{"formula": "VSe2", "case": "sheet", "xc": "PW91", "N(E) within ~0.2 eV of EF [states/eV per atom]": 0.496, "spin polarization P close to the Fermi level [%]": -10.41, "largest single-site spin moment (m_max) [Bohr magnetons]": 0.670}
{"formula": "cubic cesium cadmium chloride", "sg": "Pm-3m", "xc": "PBEsol", "remark": "doubtful", "harmonic mean of the directional hole effective masses [m₀]": 0.554}
{"formula": "SiGe11", "sg": "P3m1", "xc": "GFN1-xTB (tight binding)", "GH [GPa]": 32.48, "polycrystalline Young's modulus (Hill) [GPa]": 84.33, "elastic modulus C11 [GPa]": 117.9, "elastic modulus C12 [GPa]": 52.70, "elastic modulus C13 [GPa]": 39.52, "elastic modulus C33 [GPa]": 128.1}
{"formula": "GaAlAsSb", "sg": "Pmm2", "case": "-2% biaxial strain in the (001) plane", "xc": "LDA", "remark": "without LO-TO splitting", "highest optical phonon frequency at Γ [cm^-1]": 363}
{"formula": "O3-type sodium chromium disulfide", "case": "-3% biaxial strain in the (0001) plane", "xc": "PBEsol", "volume per atom [Å³ per atom]": 16.7, "measured": "unstrained NaCrS2 (R-3m): volume 17.67 Å³/atom (4 K, diffraction)"}
{"formula": "rock-salt rubidium fluoride", "xc": "PBEsol", "calculated minimum direct band gap [eV]": 5.429, "measured": "band gap 10.4 eV"}
{"formula": "Sn2GeMgO4", "case": "2D slab, +0.8% uniaxial strain along a shortest lattice vector", "xc": "r²SCAN+rVV10", "remark": "doubtful", "E_vac − E_CBM [eV]": 2.12}
{"formula": "HfZrN2", "sg": "C2/m", "case": "+2% uniaxial strain along [100]", "xc": "PBE", "N(E) within ~0.4 eV of EF [states/eV per atom]": 0.321, "strain energy per atom [meV atom⁻¹]": 4.653, "σ_uniaxial (tensile > 0) [GPa]": 6.386}
{"formula": "Fe5Pt2Ni3", "sg": "P4/mmm", "case": "+1% biaxial strain in the (001) plane, other dimensions held", "xc": "PBEsol", "remark": "doubtful", "strain energy per atom [meV atom⁻¹]": 3.449}
{"formula": "InGa3Se3S", "sg": "P3m1", "xc": "PET-OMAD-S+D3(BJ) (machine-learned potential)", "remark": "without LO-TO splitting", "highest optical phonon frequency at Γ [cm^-1]": 321}
{"formula": "CdSbSnI", "sg": "Pmmn", "case": "at 0.5 GPa", "xc": "PBE+D3(BJ)", "volume per atom [Å³ per atom]": 29.6}
{"formula": "Cd3Hg3P4", "sg": "P-42m", "xc": "PET-OMat-S (machine-learned potential)", "lowest optical phonon frequency at Γ (imaginary shown as negative) [cm^-1]": -46.48}